Computed values

Calculations on Cu₅Pt (space group C2/m, no. 12) (+0.5% strain applied along the [001] axis) with PBEsol yield a calculated band gap of 0.00 eV.

With revPBE+D3(BJ), we obtain for ilmenite-type MgGeO₃ (P = 6 GPa) a calculated band gap of 4.02 eV. Experiment gives MgGeO3 (Pbca) at ambient pressure an optical gap of 5.68 eV (polycrystal, 295 K, diffuse reflectance).

With PBEsol, we obtain for Fe₂Mn (space group C2/m, no. 12) (+1.2% strain applied along the [001] axis) a calculated band gap of 0.00 eV.

Calculations on Hg2CdTe3 (space group C2) (+2.4% biaxial strain in the (001) plane) with PBEsol yield a calculated band gap of 0.72 eV.

Calculations on AlGaAsP (space group Cm, no. 8) (-1.5% strain applied along the [100] axis) with HSE06@PBE yield a calculated band gap of 1.99 eV.

With HSE06@PBE, we obtain for chalcopyrite AlGaN₂ a calculated band gap of 4.24 eV.

Calculations on Al₃P₂As (space group P3m1, no. 156) ((0001)-plane biaxial strain: -3.6%) with PW91 yield a calculated band gap of 0.97 eV.

With GW (G0W0@PBEsol), we obtain for SiGe (space group Pmma, no. 51) (P = 1.5 GPa) a calculated band gap of 0.80 eV. Experimentally, Si0.5Ge0.5 (alloy, amorphous) has an optical gap of 1.43 eV (film, hydrogenated a-Si,Ge:H, about 50 at.% Ge, magnetron sputtered, Tauc plot).

With PBEsol, we obtain for Pt2Co2GeSi3 (space group Pm) (-2.4% biaxial strain in the (001) plane) a calculated band gap of 0.00 eV.

With r2SCAN, we obtain for AgCd2CCl (space group P4/mmm) (+2.25% shear strain between [100] and [001]) a calculated band gap of 1.03 eV.

With PBEsol, we obtain for Cd₄SrS₅ (space group R3̄m, no. 166) (P = 6 GPa) a calculated band gap of 0.78 eV.

Calculations on Fe2PtNi (space group I4/mmm) (on the lattice of Fe2CoNi) with PBE yield a calculated band gap of 0.00 eV.

Calculations on Mg₄STe₃ (space group P4̄m2, no. 115) ((001)-plane biaxial strain: +1.5%) with HSE06@PBE yield a calculated band gap of 2.90 eV.

With r2SCAN+SOC, we obtain for C49 HfSi₂ a calculated band gap of 0.00 eV. In the lab, HfSi2 (Cmcm) shows a band gap of 0 eV (metallic, no gap).

With LDA, we obtain for Mn₄Na₄PAs₃ (space group P4mm, no. 99) (+1.6% (100) biaxial strain, out-of-plane dimension fixed) a calculated band gap of 0.22 eV.

Calculations on AgLuS₂ (space group I4₁/amd, no. 141) with r2SCAN yield a calculated band gap of 1.18 eV.

Calculations on Ta₂Cd₂O₇ (space group Fd3̄m, no. 227) ((110)-plane biaxial strain: +3%) with PBEsol yield a calculated band gap of 1.71 eV. When unstrained Ta2Cd2O7 (Fd-3m) is measured, the band gap is 3.35 eV.

Calculations on TiCdAg₂O₄ (space group P3̄m1, no. 164) with PW91 yield a calculated band gap of 0.00 eV.

Calculations on a 2D slab of Pt₃Se₄Te₂ with PBEsol yield a calculated band gap of 0.00 eV.

With PBEsol, we obtain for NaCl-type CeO ((111)-plane biaxial strain: -0.5%) a calculated band gap of 0.00 eV.

Calculations on GeSi₂O₆ (space group C222, no. 21) (uniaxial ε_[100] = +1%, ε_⊥ = 0) with PBE yield a calculated band gap of 4.70 eV.

With PBE0@PBE, we obtain for SnZrPb₂O₆ (space group Amm2, no. 38) a calculated band gap of 4.32 eV.

With PBEsol, we obtain for PdCuNa₄F₈ (space group P1̄, no. 2) ((001)-plane biaxial strain: +2.4%) a calculated band gap of 0.59 eV.

With PBEsol, we obtain for ZrCoBi (space group F-43m) a calculated band gap of 1.00 eV.